Computed values

## NiCo2Fe(110) surface in P4/mmm, slab thickness = 3.5 Å
LDA results
magnetization M: 1.8 μB/atom

## ordered Mg0.4Zn0.6S in Cm, neutral zinc-site vacancy (V(Zn)) (site 2 of 3), simulation box of 30 atoms
GGA-PBE results
computed maximum bandgap in the neighbourhood of the Fermi energy: 2.069 eV
computed energy separation between the highest filled and lowest empty states: 0.000 eV

## ordered In0.5Ga0.5N in Pmc21, neutral indium-site vacancy (V(In)), 32-atom cell, μ_i = μ_i(pure element)
GGA-PBE results
remark: doubtful: it includes the strain energy of another functional's geometry
formation energy: 5.9 eV

## TiWGe2Si2 in F222, (110) surface, 8.2 Å film
LDA results
DOS within ~0.2 eV of E_F: 0.584 states/eV per atom

## ordered PbTe0.5Se0.5 in P4/mmm
revPBE results
mean atomic volume: 34 Å3/atom

## NbTaAsP in Imm2
LAK results
remark: doubtful: it includes the strain energy of another functional's geometry
formation energy per atom: -0.7 eV per atom

## AlIn4P2As3(100) surface in C2, slab thickness = 14.0 Å
PET-OMAD-S (machine-learned potential) results
surface energy σ: 0.9 J/m2

## ZrW2 in Fd-3m
rev-vdW-DF2 results
DOS within ~0.4 eV of E_F: 0.487 states/eV per atom

## RuWO4(010) surface in Cmmm, slab thickness = 10.2 Å
r²SCAN results
remark: doubtful: it includes the strain energy of another functional's geometry
surface energy σ: 1.2 J/m2

## GaAlAg2Te4 in I-4
GGA-PBE results
mass per unit volume: 5.417 g/cm3
mean nearest-neighbor separation: 2.700 angstrom
a-axis length: 6.408 angstrom
c lattice constant: 12.29 angstrom
average distance from Al to its 4 nearest neighbors: 2.662 angstrom
average distance from Ga to its 4 nearest neighbors: 2.681 angstrom

## Na2Si2Se5 in Cmcm, neutral silicon-site vacancy (V(Si)) (site 1 of 2), 36-atom cell, μ_i = μ_i(pure element)
LAK results
remark: doubtful: it includes the strain energy of another functional's geometry
formation energy: 2.9 eV

## Cd, (001) film, about 11 Å thick, with Ag for the outermost Cd
optB86b-vdW results
computed band gap: 0.0 eV

## ordered Ge0.5Si0.5O2 in I-4, neutral germanium-site vacancy (V(Ge)), 30-atom cell, μ_i = μ_i(pure element)
GGA-PBE results
formation energy: 8.9 eV

## AlBN2(010) surface in Pmc21, slab thickness = 20.1 Å
HSE06 results
computed band gap: 3.3 eV

## InAlZnSe4 in I-4, neutral aluminum-site vacancy (V(Al)), 35-atom cell, μ_i = μ_i(pure element)
r²SCAN results
formation energy: 5.5 eV

## GeSi3 in Pmm2, Ga substituting for Si (site 6 of 6), 11.1% Ga
LDA results
computed energy separation between the highest filled and lowest empty states: 0.000 eV

## L12 PbPt3 in Pm-3m, neutral platinum-site vacancy (V(Pt)), simulation box of 32 atoms
GGA-PBEsol results
DOS within ~0.4 eV of E_F: 0.338 states/eV per atom

## AlLiS2(11-20) surface in P3m1, slab thickness = 5.6 Å
HSE03 results
CBM depth below vacuum: 3.2 eV

## MgZn2O3 in P63mc
B3LYP results
computed maximum bandgap in the neighbourhood of the Fermi energy: 3.532 eV
computed energy separation between the highest filled and lowest empty states: 3.532 eV
lab value: MgZn2O3 (alloy, P63mc): band gap = 3.99 eV (film, optical transmission)

## Ni3CoFe2(100) surface in C2, slab thickness = 4.1 Å
MEAM (force field) results
surface energy σ: 1.9 J/m2

## Ru(001) surface in Fm-3m, slab thickness = 16.9 Å
r²SCAN results
remark: doubtful: it includes the strain energy of another functional's geometry
surface energy σ: 3.1 J/m2

## Zn3Cd2MgO6 in P3m1, zinc-site copper (Cu(Zn)) (site 2 of 3), 1 in every 9 substituted
GGA-PBE results
substitution energy: 2.5 eV

## NiCuPt in F-43m, neutral platinum-site vacancy (V(Pt)), 24-atom cell, μ_i = μ_i(pure element)
GGA-PBEsol results
formation energy: -0.3 eV

## Al2InSc2N5 in R3m, neutral indium-site vacancy (V(In)), 40-atom cell, μ_i = μ_i(pure element)
r²SCAN results
remark: doubtful: it includes the strain energy of another functional's geometry
formation energy: 4.6 eV

## Pd5ScI2 in I4/mmm
LDA results
formation energy per atom: -0.7 eV per atom

## Cd2SrPAs in P4mm, cadmium-site gallium (Ga(Cd)), 1 in every 12 substituted
GGA-PBEsol results
substitution energy: 0.4 eV

## rhombohedral YOF in R-3m
revPBE results
computed band gap: 5.1 eV
lab value: band gap = 7.2 eV (powder)

## 2H-VS2, free-standing 2D crystal, 2-layer stack
PBE+D3(BJ) results
work function: 6.0 eV

## Sb2Te3, Si substituting for Sb in a sheet, 5.56% Si
GGA-PBE results
remark: doubtful
net spin magnetic moment per cell: 0.500 μ_B
maximum local spin moment: 0.057 μ_B

## TiGa3 in Pm-3m, (111) surface, 4.5 Å film
GGA-PBEsol results
DOS within ~0.2 eV of E_F: 0.845 states/eV per atom

## zinc-blende AlP in F-43m
GW (G₀W₀@PBE) results
computed band gap: 2.3 eV
lab value: band gap = 2.45 eV (zincblende, 298 K, indirect)

## Mg in Fm-3m, neutral nitrogen interstitial (N(i)), simulation box of 27 atoms
GGA-PBE results
DOS within ~0.4 eV of E_F: 0.457 states/eV per atom